First-principles data

| formula | symmetry | case | measured | functional | remark | calculated band gap [eV] |
|---|---|---|---|---|---|---|
| Mg2CdZn3O6 | P3m1 | (10-10) biaxial strain, ε_∥ = +1.6%, ε_⊥ = 0 | - | LDA | - | 1.18 |
| Zr3Te2 | I4/mmm | - | - | r2SCAN+D3(BJ)-ATM | - | 0.00 |
| β-Cu2HgI4 | I-42m | -3% uniaxial strain along [001] | Cu2HgI4 (I-42m): band gap 1.96 eV (film, optical measurement) | LAK | - | 1.10 |
| Ta2Nb3Bi | Amm2 | - | - | HSE06 | - | 0.00 |
| LuAlTa2O8 | Cmmm | lattice parameters set to ScAlTa2O8 values | - | RS-DDH | - | 4.41 |
| cotunnite HfO2 | - | (001) biaxial strain, ε_∥ = +2.4%, ε_⊥ = 0 | unstrained HfO2 (phase not stated): band gap 5.9 eV | GW (G0W0 from r2SCAN) | - | 4.90 |
| Cd3ZnTe4 | I-42m | - | - | DD-RSH-CAM | - | 1.83 |
| HfTaNi4Si4 | Cmmm | at 20 GPa | - | r2SCAN+rVV10 | - | 0.00 |
| TaWV4 | Cmmm | - | - | HSE12s | doubtful: it relaxed to a cell whose proportions differ from the given one's by over 8% | 0.00 |
| InGaS2 | P21/m | - | - | TASK | - | 1.85 |
| ordered InP0.5As0.5 | R3m | +2% (0001) biaxial strain | - | r2SCAN | - | 0.29 |
| LaYTl2Te3S | Pm | - | - | WC | - | 0.81 |
| Zr3C2N | P-3m1 | - | - | HSE12s | - | 0.00 |
| MgGeN2 | R3m | - | MgGeN2 (Pna21): band gap 4.28 eV (film, optical transmittance) | r2SCAN50 | - | 4.68 |
| YAgZn2 | Fm-3m | - | - | WC | - | 0.00 |
| Ir5Pt3 | P4/mmm | lattice parameters set to Ir5Rh3 values | - | HISS | - | 0.00 |